C10H6Cl4GaNSe2 (P-1): theory against experiment

Volume: calculated: r2SCAN+rVV10 14.62 Å³/atom | lab: 15.53 Å³/atom (295 K, diffraction)